First-principles data

* MgGeO₃(100) (space group No. 12), t_film = 21.3 Å: PBEsol theoretical electronic band gap 2.1 eV [expt.: bulk MgGeO3 (Pbca): optical gap 5.68 eV (polycrystal, 295 K, diffuse reflectance)]
* VCsBr₃(112̄0) (space group No. 194), t_film = 11.2 Å: PBEsol (remark: not the ground state) theoretical electronic band gap 0.0 eV
* beta-PbF₂(111), t_film = 3.5 Å: LDA theoretical electronic band gap 3.5 eV [expt.: bulk PbF2 (CaF2 type, Fm-3m): band gap 5.0 eV (approximate)]
* In₄TeSeS₂ (space group No. 6), ultrathin sheet, 1L: r2SCAN+D4 theoretical electronic band gap 1.8 eV
* GeP (space group No. 12), ultrathin sheet, 2 ML: optB86b-vdW theoretical electronic band gap 0.7 eV [expt.: bulk GeP (C2/m): band gap 0.9 eV]
* SnTiSe₄ (space group No. 10): optB88-vdW theoretical electronic band gap 0.0 eV
* TiHf₂S₆ (space group No. 2): r2SCAN+D3(BJ) theoretical electronic band gap 0.7 eV
* monoclinic ZrO₂: PBE0@PBE theoretical electronic band gap 6.3 eV [expt.: band gap 5.5 eV]
* SiGe(112̄0) (space group No. 156), hydrogen-terminated film, 4.0 Å thick: PBEsol0 theoretical electronic band gap 3.5 eV [expt.: Si0.5Ge0.5 (alloy, amorphous): optical gap 1.45 eV (film, hydrogenated a-Si,Ge:H, about 50 at.% Ge, glow discharge, Tauc plot)]
* CdI2 (space group R-3m): LDA (VWN) theoretical electronic band gap 2.1 eV [expt.: CdI2 (phase not stated): band gap 3.5 eV]
* HfNBr (space group Pmmn), sheet, 1 layer: GLLB-SC theoretical electronic band gap 3.8 eV
* WSeTe (space group No. 186), ultrathin sheet, 2 ML: HSE06@PBE theoretical electronic band gap 1.3 eV